Calculated properties

- In2Te2Se in R-3m: HSE06 computed energy band gap 0.0 eV
- HfSnO4 in Cmmm: r2SCAN computed energy band gap 3.0 eV
- Mg8FeIn7F40 in C2: HSE06 computed energy band gap 5.3 eV
- GeS2 in I-42d, #122: HSE06 computed energy band gap 3.7 eV [experimental value: GeS2 (amorphous, glass): optical gap 3.2 eV (approximate)]
- Ba3NiO9Ta2 in P-3m1, #164: HSE06 computed energy band gap 4.9 eV
- Ca18Ga17S27SbSe18 in P3m1, #156: HSE06 computed energy band gap 1.2 eV
- NNbO3Sr2 in Cmcm, #63: G0W0 with spin-orbit coupling computed energy band gap 1.8 eV
- CoFe4O8Zn in R3m, #160: HSE06 computed energy band gap 1.9 eV [experimental value: CoFe4O8Zn (alloy, Fd-3m): band gap 1.31 eV (diffuse reflectance)]
- Al2CuLiS4 in I-4, #82: r2SCAN computed energy band gap 2.7 eV
- CGe3Y5 in P6_3/mcm, #193: r2SCAN computed energy band gap 0.0 eV
- O11Sr4Zr4 in Pm, #6: r2SCANh computed energy band gap 0.7 eV
- wolframite-type FeVO4 in P2/c: r2SCAN+U computed energy band gap 1.9 eV [experimental value: FeVO4 (phase I, P-1): band gap 2.1 eV]
- BiScSe in Pnma: HSE06 computed energy band gap 0.6 eV
- Hf15O32Si in Im-3m, #229: r2SCAN computed energy band gap 3.1 eV
- InLa3Te6 in Cmc2_1, #36: HSE06 computed energy band gap 1.5 eV
- La2O2Pb in I4/mmm, #139: r2SCAN+rVV10 computed energy band gap 0.0 eV